DFT results

According to PBE, Mg2SSe (space group P4/mmm) (-1.5% uniaxial strain along [110]) has an average electron effective mass of 0.31 mₑ.
According to HSE06@PBE, YNaCs2Cl6 (space group #225) has a calculated bandgap energy of 6.7 eV.
According to PBEsol, TlZnScC2 (space group #115) has a ρ of 6.987 g cm⁻³, a mean NN distance of 2.265 Å, an a-axis length of 3.850 Å, a lattice parameter c of 5.431 Å and a Tl-site bond length averaged over the 6 nearest neighbours of 2.599 Å.
At the PBEsol level, Sc2GaN3 (space group Cm) (on the lattice of In2GaN3) shows a mean NN distance of 2.051 Å and a Sc-site bond length averaged over the 4 nearest neighbours of 2.119 Å.
At the LDA level, KTlTeCl6 (space group P42/mmc) (at 4.5 GPa) shows a calculated direct gap E_g,dir of 2.112 eV.
Experiment gives unstrained Cu2O (Pn-3m) a volume of 12.96 Å³/atom (diffraction). According to LDA, cuprite (Cu2O) (-1.2% (001) biaxial strain) has a volume of 12 Å3/atom.
At the rSCAN level, SnGaMn6C2 (space group #123) shows a calculated bandgap energy of 0.0 eV.
At the r2SCAN level, InB4N5 (space group R3m) shows a density of states within about 0.2 eV of the Fermi energy of 0.160 states/eV per atom.
According to PBEsol, InSc2YN4 (space group #166) (under biaxial strain of +2% in the (10-10) plane, other dimensions fixed) has a mean NN distance of 2.300 Å, a distance from yttrium to the closest atom in its first coordination shell of 2.395 Å and a longest center-to-vertex distance in the Y coordination polyhedron of 2.404 Å.
According to r2SCAN, CrTiCa2O6 (space group #123) has a DOS at the Fermi level of 0.328 states/eV per atom, a degree of spin polarisation around E_F of 100 % and a max. atomic spin moment m_s of 1.623 μ_B.
At the SCAN level, Hf3C2 (space group #194) (remark: doubtful: it includes the strain energy of another functional's geometry) shows an E_form of -0.8 eV/atom.
According to HSE06, ScSi2TaO8 (space group I-4m2) (+2% uniaxial strain along [001], other dimensions held) has a calculated bandgap energy of 5.1 eV.
At the PBE+SOC level, SrPbNF (space group #160) shows a hole effective mass (harmonic mean over directions) of 2.237 mₑ.
According to MACE-MPA-0 (machine-learned potential), Mg2Ni (space group I4/mcm) has a wavenumber of the lowest-lying optical phonon at the Brillouin zone centre (negative if imaginary) of 50.84 cm-1.
According to HSE06, Cr2Se3 (space group #148) (at the lattice parameters of Cr2S3) has a max. atomic spin moment m_s of 2.583 μ_B.
When unstrained Fe0.25Co0.25Ni0.25Pd0.25 (alloy, Fm-3m) is measured, the saturation moment per atom is 1.478 μB (magnetization isotherm at 50 K). According to PBEsol, NiPdCoFe (space group #47) (-3% [010] uniaxial strain) has a net magnetization of 1.4 Bohr magnetons per atom.
According to PBEsol, a sheet of Nb2Pt2S4Te3Se has a mean NN distance of 2.467 Å, a thickness t measured between outermost atomic centres of 3.687 Å, an a-axis length of 7.071 Å, a lattice parameter b of 12.02 Å and a Nb-site bond length averaged over the 6 nearest neighbours of 2.633 Å.
At the r2SCAN level, ordered Sn0.25Ge0.75S0.5Se0.5 (space group #6) (+1.6% (001) biaxial strain) shows a calculated direct gap E_g,dir of 1.325 eV.
According to PBE, Re3W (space group #51) has a density of states within about 0.2 eV of the Fermi energy of 0.850 states/eV per atom.
At the optB88-vdW level, AlB3N4 (space group Imm2) (at 4 GPa) shows a calculated bandgap energy of 2.3 eV.
At the PBEsol+D3(BJ)+U level, CdZnSSe (space group P3m1) (-0.75% biaxial strain in the (0001) plane) shows a total energy per atom referenced to zero strain of 1.039 meV per atom and a mean in-plane stress σ_∥ (positive = tensile) of -0.803 GPa.
According to PBE, rhombohedral perovskite NbKO3 (+1.6% (0001) biaxial strain) has a total energy per atom referenced to zero strain of 4.584 meV per atom and a mean in-plane stress σ_∥ (positive = tensile) of 3.581 GPa.
At the LDA level, ordered Mg0.5Zn0.5Se (space group #186) shows a calculated direct gap E_g,dir of 1.589 eV.
At the MACE-MPA-0 (machine-learned potential) level, Cr4InAgSe8 (space group #216) shows a volume of 23 Å3/atom.